First-principles data

According to DFT-HSE06, Zr$_2$Si [I4/mcm] (+1.6% (001) biaxial strain) has an average volume per atom of 19.7 A^3/atom. Experimentally, unstrained Zr2Si (I4/mcm) has a volume of 19.29 Å³/atom (diffraction).
According to DFT-HSE06, IrRuMoO$_6$ [P3m1] (-1% (0001) biaxial strain) has an average volume per atom of 9.4 A^3/atom.
At the DFT-r2SCAN level, CaFeCoP2 [I-4m2] (remark: doubtful: it relaxed to a cell whose proportions differ from the given one's by over 8%) shows an average volume per atom of 14.8 A^3/atom.
According to r2SCAN+D3(BJ), FeAs$_2$O [Pmc2$_1$] (-3.6% uniaxial deformation along [100]) has an average volume per atom of 18.8 A^3/atom.